Computed values

Formula, Space group, System, Functional, Calculated electronic band gap [eV], lab value
Ba6NiCu(10-10) surface, P-31c, slab thickness = 13.2 Å, DFT-HSE06, 0.0, -
GeRhTe3, R-3, "sheet, 2 layers thick", rVV10, 0.3, -
BiNbO4, C2/c, "(010) surface, 5.6 Å film", HISS+SOC, 4.3, bulk BiNbO4 (phase not stated): band gap = 3.5 eV
MgPtAgGa(110) surface, F-43m, slab thickness = 11.1 Å, DFT-HSE06, 0.0, -
BaBePH(11-20) surface, P3m1, slab thickness = 17.9 Å, DFT-PBEsol, 1.4, -
LaBi3(100) surface, I4/mmm, slab thickness = 11.8 Å, DFT-HSE06, 0.0, -
Rb2PuCl6(10-10) surface, P-3m1, slab thickness = 6.3 Å, DFT-HSE06, 2.9, -
YBiV2O8, I-4m2, -, DFT-HSE06, 4.1, "Bi0.5Y0.5VO4 (alloy, I41/amd): band gap = 2.7 eV (diffuse reflectance onset)"
CaAgAsO4(100) surface, I-4, slab thickness = 8.4 Å, DFT-HSE06, 3.4, -
Be2ZnTe3, Cc, -, DFT-HSE06, 2.7, -
CrNi4, I4/m, -, HLE17, 0.0, -
MgLa3Al, -, "(001) film, ~11 Å slab cut parallel to the {110} planes of the tetragonal parent structure", HSEsol, 0.0, -